First-principles data

r2SCAN+D3(BJ) run on tetragonal BiOBr, under biaxial strain of -1.5% in the (001) plane finished: volume per atom = 21 Å³/atom; vs lab value: unstrained BiOBr (P4/nmm): volume = 20.64 Å³/atom (diffraction)
r2SCAN run on AlGa₂MgCa (I4̄m2) finished: volume per atom = 21 Å³/atom
PBEsol run on GeSi₂ (Cmcm) finished: volume per atom = 17 Å³/atom
TM run on Pt (R3̄m) finished: volume per atom = 15 Å³/atom; vs lab value: Pt (Fm-3m): volume = 15.08 Å³/atom (diffraction)
PBEsol run on wurtzite-derived beta-GaCuO₂, -2.4% [001] uniaxial strain finished: volume per atom = 12 Å³/atom; vs lab value: unstrained GaCuO2 (Pna21): volume = 11.90 Å³/atom (293 K, diffraction)
r2SCAN run on Mg7S5Se2 (R-3m), -0.8% biaxial strain in the (0001) plane finished: volume per atom = 18 Å³/atom
PET-OMat-S (machine-learned potential) run on P2-NaCoO2 (P63/mmc) finished: volume per atom = 10 Å³/atom
MACE-MPA-0+D3(BJ) (machine-learned potential) run on As₄SO₇ (P1̄) finished: volume per atom = 17 Å³/atom
LDA run on PbSr₅Te₆ (P3̄1m) finished: volume per atom = 35 Å³/atom
PET-OMat-S (machine-learned potential) run on AlNaSi (P4/nmm) finished: volume per atom = 21 Å³/atom; vs lab value: volume = 21.03 Å³/atom (diffraction)
r2SCAN run on Pd₂BaSb₂ (I4/mmm), +2.4% [100] uniaxial strain finished: volume per atom = 25 Å³/atom
PET-OMAD-S (machine-learned potential) run on Ga₂AlN₃ (Cmc2₁), -1.5% [001] uniaxial strain finished: volume per atom = 11 Å³/atom
PBEsol run on AlNi₃ (Cmmm) finished: volume per atom = 11 Å³/atom
PBEsol+U run on Zn₃CdSe₄ (P4̄m2) finished: volume per atom = 24 Å³/atom
SevenNet-0+D3(BJ) (machine-learned potential) run on CTe₂ (R3̄m) (remark: doubtful: it relaxed to a cell whose proportions differ from the given one's by over 8%) finished: volume per atom = 39 Å³/atom
PBEsol run on LaCsGe₂O₆ (P4/mmm) finished: volume per atom = 12 Å³/atom
r2SCAN+D3(BJ) run on CF₅NS₂ (P1̄), under biaxial strain of +1% in the (100) plane finished: volume per atom = 14 Å³/atom; vs lab value: unstrained CF5NS2 (P-1): volume = 15.72 Å³/atom (diffraction)
HSE06 run on Co₂RuFeY₄ (Pm) (remark: doubtful) finished: volume per atom = 23 Å³/atom
HSE06 run on Ni₃Fe₈Mn (Pmmm), under 10 GPa finished: volume per atom = 12 Å³/atom
LDA run on Cu₂MgCaAs₂ (P3̄m1) finished: volume per atom = 17 Å³/atom
SevenNet-l3i5 (machine-learned potential) run on SnCa₃F₂ (Cmcm), under 0.5 GPa finished: volume per atom = 23 Å³/atom
PBEsol run on CoIrNiAl (Pmmm) finished: volume per atom = 12 Å³/atom
rVV10 run on C₇H₄Cl₂O (P2₁) finished: volume per atom = 12 Å³/atom; vs lab value: volume = 12.56 Å³/atom (120 K, diffraction)
PET-OMat-S (machine-learned potential) run on TiCsSe₂ (C2/c), under biaxial strain of -1% in the (100) plane finished: volume per atom = 37 Å³/atom
LDA run on Ba3ZnAs2O (P4/mmm), at 1 GPa finished: volume per atom = 30 Å³/atom
HSE06 run on PbCuSc (P6₃mc) finished: volume per atom = 20 Å³/atom
PBEsol run on HfTi3Si2C6 (P3m1) finished: volume per atom = 12 Å³/atom
r2SCAN run on CuCrTe2 (R-3m), at 8 GPa (remark: doubtful: it relaxed to a cell whose proportions differ from the given one's by over 8%) finished: volume per atom = 24 Å³/atom
LDA run on CuPd₂Fe (I4/mmm), ferromagnetic alignment finished: volume per atom = 13 Å³/atom
PBEsol run on Ba2Pd6SiAs (R-3m) finished: volume per atom = 21 Å³/atom
PBEsol run on Sc4In3N7 (I4/mmm), at 3 GPa finished: volume per atom = 12 Å³/atom
SevenNet-l3i5 (machine-learned potential) run on RbKInSb (P-6m2) finished: volume per atom = 40 Å³/atom